Calculated properties

[vdW-DF-cx] orthorhombic tantalum chromium nitride (TaCrN2) (space group Imm2): computed band gap = 0.00 eV
[r2SCAN meta-GGA] orthorhombic Hf2GeSiTe8 (space group Pmmm): computed band gap = 0.00 eV
[r²SCAN0] In4Al2P5Sb (space group Cm): computed band gap = 1.75 eV
[r2SCAN meta-GGA] BaB2SnO6 (space group R-3), on the lattice of BaB2TiO6: computed band gap = 5.01 eV
[DFT (PBEsol)] 2H-copper aluminum dioxide, +2.4% biaxial strain in the (0001) plane: computed band gap = 1.93 eV
[AM05] AgCu (space group P3m1), -2.25% biaxial strain in the (11-20) plane: computed band gap = 0.00 eV
[HSE06@PBE] Ruddlesden-Popper dibarium stannate (space group I4/mmm), +1.5% biaxial strain in the (001) plane: computed band gap = 4.20 eV
[DFT (PBEsol)] orthorhombic aluminum tantalum niobium oxide (Al2TaNbO8) (space group Pnc2): computed band gap = 2.96 eV
[HSE06@PBE] willemite-II trisilicon tetranitride, -2% uniaxial strain along [111]: computed band gap = 5.40 eV [measured: unstrained Si3N4 (amorphous): band gap 5.0 eV (stoichiometric)]
[LAK] orthorhombic Hf2ZrSiO8 (space group C222): computed band gap = 4.67 eV
[PBE0@PBE] sinoite (disilicon dinitride oxide), +2% biaxial strain in the (100) plane, other dimensions held: computed band gap = 6.97 eV
[DFT (PBEsol)] monoclinic Sc4N3F3 (space group C2), +2% uniaxial strain along [100], other dimensions held: computed band gap = 1.83 eV
[LDA (VWN)] CrSnTe3 (space group R-3): computed band gap = 0.00 eV
[PW91] cadmium zinc fluoride (CdZnF4), 2D sheet, +2.4% uniaxial strain along a shortest lattice vector: computed band gap = 4.03 eV
[GLLB-SC] cubic perovskite caesium cadmium fluoride (space group Pm-3m), +1% biaxial strain in the (001) plane: computed band gap = 6.30 eV
[r2SCAN meta-GGA] W2SSe3, 2D sheet: computed band gap = 1.70 eV
[GW (G₀W₀@PBE)] cubic CaTiO3 (calcium titanium trioxide) (space group Pm-3m), on the lattice of SrTiO3: computed band gap = 3.33 eV [measured: unstrained CaTiO3 (Pnma): band gap 3.6 eV (approximate)]
[r2SCAN meta-GGA] tetragonal zirconium silver zinc carbide (ZrAgZnC2) (space group I-4m2), -2.4% biaxial strain in the (001) plane: computed band gap = 0.00 eV
[PBE+D3(BJ)] 3R-WS2 (space group R3m): computed band gap = 0.90 eV [measured: optical gap 2.07 eV (3R)]
[DFT (PBEsol)] iron cobalt telluride (FeCoTe2), 2D sheet, +0.75% biaxial strain in its plane (remark: doubtful): computed band gap = 0.00 eV
[DFT (PBEsol)] LiC (space group Immm): computed band gap = 3.15 eV
[PBE+D3(BJ)] monoclinic InS (indium(II) sulfide) (space group C2/m), +1% biaxial strain in the (010) plane: computed band gap = 0.71 eV [measured: unstrained InS (Pnnm): band gap 1.9 eV (single crystal, 300 K, optical measurements)]
[DFT (PBEsol)] Ni3In2S2 shandite: computed band gap = 0.00 eV
[rev-vdW-DF2] cubic AsTe (space group Fm-3m), +1% biaxial strain in the (001) plane, other dimensions held: computed band gap = 0.00 eV